| compound | space group | system | method | result | measured |
|---|---|---|---|---|---|
| CdAl | R-3m, No. 166 | - | DFT (PBEsol) | B0 69 GPa | - |
| gallium mononitride | - | at 3 GPa | DFT-LDA | cell volume per atom 11.1 Å^3/atom | GaN (P63mc) at ambient pressure: volume 11.52 Å³/atom (diffraction) |
| CoZnO2 | Cm, No. 8 | -0.75% biaxial strain in the (001) plane | PET-OMat-S (machine-learned potential) | cell volume per atom 12.2 Å^3/atom | - |
| Cs2Li2TeSe3 | P3m1, No. 156 | at 0.5 GPa | WC | average electron effective mass 0.57 m0 | - |
| MoTe2 | - | sheet | DFT (PBE) | IP 4.88 eV | - |
| Zn8S7Se | P3m1, No. 156 | +3% uniaxial strain along [0001] | DFT-LDA | calculated minimum direct band gap 1.348 eV | - |
| Al3NPAs | Cm, No. 8 | - | DFT (PBEsol) | cell volume per atom 17.3 Å^3/atom | - |
| La3LuO6 | Cm | - | HSE06 hybrid DFT | calculated minimum direct band gap 5.524 eV | - |
| ScInN2 | P3m1 | - | WC | average electron effective mass 0.20 m0 | - |
| VSSe | P-3m1, No. 164 | - | PBE+D3(BJ) | DOS at the Fermi level 0.285 states/eV per atom; degree of spin polarisation around EF -22.57 %; largest on-site spin moment 0.692 Bohr magnetons | - |
| TiWO5 | Pmn21, No. 31 | +1.2% shear strain between [100] and [001] | DFT (PBEsol) | calculated bandgap 0.79 eV | - |
| Cd2Zn3S3Se2 | R3m, No. 160 | - | B3LYP | calculated bandgap 2.16 eV | - |